hexagonal HfSiC2 (P63mc, no. 186) was studied in DFT (PBEsol), where its volume equals 13 Å³/atom.
hexagonal Ti3Co3Ge2Si (P-6, no. 174) (at 4 GPa) was studied in DFT (PBEsol), where its lattice parameter a equals 5.988 Å, its unit-cell parameter c equals 3.703 Å, its density equals 7.131 g/cc, its average nearest-neighbor distance equals 2.381 Å, its shortest Ge nearest-neighbour distance equals 2.344 Å and its longest Ge–neighbour distance in the first coordination sphere equals 2.612 Å.
tetragonal ordered K0.5Na0.5MgAs (P4mm, no. 99) (+3% biaxial strain in the (100) plane) was studied in DFT (LDA) (remark: doubtful), where its directional harmonic mean hole mass ⟨1/mh*⟩⁻¹ equals 0.228 m_e.
Within DFT (PBE), tetragonal ordered Ba0.5Ca0.5CrO3 (P4/mmm, no. 123) (no spin) is found to have a density of states N(E) averaged over approximately EF ± 0.2 eV of 0.581 states/eV per atom.
Within DFT (PBE), YScGaN3 (P3m1) (-0.75% biaxial strain in the (0001) plane) is found to have a lattice parameter a of 3.243 Å, a unit-cell parameter c of 7.806 Å, a density of 5.735 g/cc, an average nearest-neighbor distance of 2.255 Å, a shortest Sc nearest-neighbour distance of 2.242 Å and a longest Sc–neighbour distance in the first coordination sphere of 2.294 Å.
Within PBE+D3(BJ), rhombohedral AuAlBr4 (R-3m, no. 166) is found to have a volume of 25 Å³/atom.
Within DFT (PBEsol), rhombohedral MoIr (R-3m, no. 166) (+1.5% biaxial strain in the (0001) plane) is found to have a volume of 15 Å³/atom. Measurements on unstrained MoIr (Pmma) find a volume of 14.64 Å³/atom (diffraction).
Within DFT (LDA), cubic ordered In0.75Ga0.25P (I-43m, no. 217) is found to have a density of states N(E) averaged over approximately EF ± 0.2 eV of 0.373 states/eV per atom.
alpha-sodium hydroxide (+3% biaxial strain in the (001) plane) was studied in PBEsol+D3(BJ), where its CBM effective mass equals 0.48 m_e.
cubic AuIn2 (Fm-3m, no. 225) was studied in PBEsol+D3(BJ), where its volume equals 22 Å³/atom. In the lab, it shows a volume of 22.91 Å³/atom (diffraction).
Within DFT (PBE), tetragonal Mn6PbGeC2 (P4/mmm, no. 123) is found to have a largest single-site spin moment (m_max) of 2.085 μ_B.
cubic perovskite cesium tin fluoride was studied in PET-MAD-S 1.6 (machine-learned potential), where its bulk modulus B equals 50 GPa.